{"compound": "monoclinic Hf₂ZrS₆", "space_group": "No. 12", "system": "(001) biaxial strain, ε∥ = -4.5%, ε⊥ = 0", "method": "PBE+D3(BJ)", "strain energy Es [meV atom⁻¹]": 35.18, "avg. in-plane stress (+ = tension) [GPa]": -6.572}
{"compound": "Fe2Co3Ni3", "space_group": "P-4m2", "method": "r2SCAN", "magnetic moment [μB/atom]": 1.60}
{"compound": "tetragonal SnSi₇Ge₈", "space_group": "No. 115", "method": "B3LYP", "theoretical E_gap [eV]": 1.47}
{"compound": "rhombohedral bismuth selenide", "lab value": "band gap 0.3 eV (rhombohedral, single crystal)", "method": "LAK", "theoretical E_gap [eV]": 0.71}
{"compound": "hexagonal W₂AlN", "space_group": "No. 194", "system": "(11-20) plane strained biaxially by -2%", "method": "PBE", "density of states within about 0.2 eV of the Fermi energy [states/eV per atom]": 0.511, "strain energy Es [meV atom⁻¹]": 11.77, "avg. in-plane stress (+ = tension) [GPa]": -7.097}
{"compound": "w-boron nitride", "system": "(0001) biaxial strain, ε∥ = +3%, ε⊥ = 0", "lab value": "unstrained BN (F-43m): electronic permittivity 4.46", "method": "r2SCAN", "minimum optical phonon frequency ω_min at the Γ point (imaginary modes negative) [cm-1]": 482.5, "⟨ε∞⟩": 4.520}
{"compound": "hexagonal MnS (manganese sulfide)", "space_group": "No. 194", "system": "P = 2.5 GPa", "method": "LDA", "magnetic moment [μB/atom]": 0.00}
{"compound": "W2Se3Te", "space_group": "Pmn21", "method": "PBE+D3(BJ)", "V/N [A^3/atom]": 21.1}
{"compound": "LiFeO2", "space_group": "Fd-3m", "method": "PBE+U", "unit cell dimension a [Å]": 8.435}
{"compound": "WMoO₆", "system": "2D sheet, biaxially strained in plane by +1.6%", "method": "HSE06@PBE", "theoretical E_gap [eV]": 3.12}
{"compound": "orthorhombic Nb₃Ta₃Al₂", "space_group": "No. 25", "method": "PET-MAD-S 1.6 (machine-learned potential)", "minimum optical phonon frequency ω_min at the Γ point (imaginary modes negative) [cm-1]": 82.62}
{"compound": "tetragonal La₂RuAlO₆", "space_group": "No. 123", "method": "PBEsol", "unit cell dimension a [Å]": 3.853, "c lattice constant [Å]": 7.691, "ρ [g cm⁻³]": 7.299, "average nearest-neighbor distance [Å]": 2.057}
{"compound": "hexagonal TaMoS₂Te₂", "space_group": "No. 187", "method": "LDA", "density of states within about 0.2 eV of the Fermi energy [states/eV per atom]": 0.584}
{"compound": "SnSi3O8", "space_group": "Cmmm", "method": "PBE", "energy relative to the Immm ordering [meV atom⁻¹]": -11.56}
{"compound": "hexagonal PtS₂ (platinum disulfide)", "space_group": "No. 186", "lab value": "PtS2 (P-3m1): formation enthalpy -108.8 kJ/mol", "method": "PBE+D3(BJ)", "heat of formation [eV per atom]": -0.45}
{"compound": "orthorhombic TaW₂", "space_group": "No. 69", "method": "PW91", "density of states within about 0.2 eV of the Fermi energy [states/eV per atom]": 0.441, "average Fermi velocity [10⁵ m/s]": 7.911}
{"compound": "double perovskite Ba₂ScNbO₆", "system": "(001) biaxial strain, ε∥ = +1.6%, ε⊥ = 0", "lab value": "unstrained Ba2ScNbO6 (phase not stated): static permittivity 35.7 (ceramic, microwave)", "method": "PBEsol", "εs": 80.5}
{"compound": "tetragonal WMoGeSi₃", "space_group": "No. 99", "method": "r2SCAN", "unit cell dimension a [Å]": 3.237, "c lattice constant [Å]": 7.910, "ρ [g cm⁻³]": 8.747, "average nearest-neighbor distance [Å]": 2.591, "d_min(Si–first shell) [Å]": 2.557, "d_max from Si to its first coordination shell [Å]": 2.762}
{"compound": "rhombohedral Ti₂Ni₂GaP", "space_group": "No. 160", "method": "PET-OMat-S+D3(BJ) (machine-learned potential)", "V/N [A^3/atom]": 14.0}
{"compound": "Mg3SeTe2", "space_group": "Imm2", "method": "PBEsol", "remark": "doubtful", "hole effective mass (harmonic mean over directions) [m₀]": 0.750}
{"compound": "trigonal SnSi₅", "space_group": "No. 156", "method": "r2SCAN", "remark": "doubtful: it includes the strain energy of another functional's geometry", "heat of formation [eV per atom]": 0.11}
{"compound": "orthorhombic Ti₃VSi₈", "space_group": "No. 38", "system": "(001) plane strained biaxially by -1.6%", "method": "r2SCAN", "unit cell dimension a [Å]": 6.999, "b-axis lattice constant [Å]": 3.441, "c lattice constant [Å]": 13.51, "ρ [g cm⁻³]": 4.281, "average nearest-neighbor distance [Å]": 2.445, "d_min(Ti–first shell) [Å]": 2.520}
{"compound": "3C-silicon carbide", "space_group": "No. 216", "system": "[110] axis strained uniaxially by +1%", "lab value": "unstrained SiC (3C, F-43m): smallest direct gap 6.0 eV (298 K)", "method": "GW (G0W0@PBE)", "theoretical minimum vertical band gap [eV]": 5.530}
{"compound": "HfZrTi2O8", "space_group": "I-4", "system": "+1% biaxial strain in the (001) plane", "method": "PBE", "unit cell dimension a [Å]": 5.034, "c lattice constant [Å]": 10.45, "ρ [g cm⁻³]": 6.188, "average nearest-neighbor distance [Å]": 1.916, "d_min(Hf–first shell) [Å]": 2.160, "d_max from Hf to its first coordination shell [Å]": 2.261}
{"compound": "Mg2ZrSiO6", "space_group": "R3", "method": "PBE+U", "remark": "doubtful", "hole effective mass (harmonic mean over directions) [m₀]": 2.562}
{"compound": "rhombohedral Ge₃C", "space_group": "No. 160", "method": "GFN1-xTB (tight binding)", "B0 [GPa]": 93}
{"compound": "MgCdZn2S4", "space_group": "Amm2", "method": "PET-OMat-S (machine-learned potential)", "minimum optical phonon frequency ω_min at the Γ point (imaginary modes negative) [cm-1]": 56.62}
{"compound": "trigonal SiGe", "space_group": "No. 164", "system": "(0001) plane strained biaxially by +3%", "method": "LAK", "theoretical minimum vertical band gap [eV]": 0.403}
{"compound": "Cs2RbMnF6", "space_group": "I4/mmm", "method": "PBE+U", "highest spin magnetic moment among all atomic sites [μ_B]": 3.820}
{"compound": "BAl2As2Sb", "space_group": "Cm", "method": "MACE-MPA-0+D3(BJ) (machine-learned potential)", "heat of formation [eV per atom]": -0.01}
{"compound": "zinc-blende hafnium carbide", "system": "[111] axis strained uniaxially by +2.4%", "method": "PW91", "remark": "without LO-TO splitting", "ω_max(Γ) [cm-1]": 538}
{"compound": "orthorhombic AlB₃N₄", "space_group": "No. 44", "method": "rev-vdW-DF2", "electron effective mass m* [m₀]": 0.65}